{"compound": "NiAgLa", "space_group": "P-6m2, No. 187", "method": "PET-OMat-S (machine-learned potential)", "mean atomic volume [A^3/atom]": 22.4}
{"compound": "tausonite (strontium titanate)", "system": "pressure: 2 GPa", "method": "MACE-MPA-0+D3(BJ) (machine-learned potential)", "mean atomic volume [A^3/atom]": 11.9, "experimental value": "SrTiO3 (Pm-3m) at ambient pressure: volume = 11.91 Å³/atom (diffraction)"}
{"compound": "TiNiSi4", "space_group": "Amm2", "system": "at 5 GPa", "method": "DFT-r2SCAN", "mean atomic volume [A^3/atom]": 12.7}
{"compound": "Cd2SSe", "space_group": "P3m1, No. 156", "method": "PBE+D3", "mean atomic volume [A^3/atom]": 27.1}
{"compound": "Ni3Rb2S4", "space_group": "Fmmm, No. 69", "method": "DFT-PBE", "mean atomic volume [A^3/atom]": 23.0}
{"compound": "Au3Cu", "space_group": "Pm-3m, No. 221", "method": "WC", "mean atomic volume [A^3/atom]": 15.9, "experimental value": "volume = 15.58 Å³/atom (diffraction)"}
{"compound": "Co12WNbTa2", "space_group": "I4/mmm, No. 139", "system": "(001) plane strained biaxially by +1.6%", "method": "DFT-PBEsol", "mean atomic volume [A^3/atom]": 11.7}
{"compound": "TiHf3Eu4O12", "space_group": "P4/mmm, No. 123", "method": "PBE+U", "mean atomic volume [A^3/atom]": 13.7}
{"compound": "TlAsGe2N4", "space_group": "I-4, No. 82", "system": "pressure: 4 GPa", "method": "DFT (LDA)", "mean atomic volume [A^3/atom]": 13.1}
{"compound": "Al2CuLi", "space_group": "Fm-3m, No. 225", "method": "DFT-r2SCAN", "mean atomic volume [A^3/atom]": 13.5}
{"compound": "Cs2AgSbCl6 double perovskite", "space_group": "Fm-3m", "method": "LAK", "mean atomic volume [A^3/atom]": 31.4, "experimental value": "volume = 30.32 Å³/atom (213 K, diffraction)"}
{"compound": "rock-salt lanthanum nitride", "space_group": "Fm-3m, No. 225", "method": "PET-MAD-S 1.6 (machine-learned potential)", "mean atomic volume [A^3/atom]": 17.9, "experimental value": "volume = 18.50 Å³/atom (diffraction)"}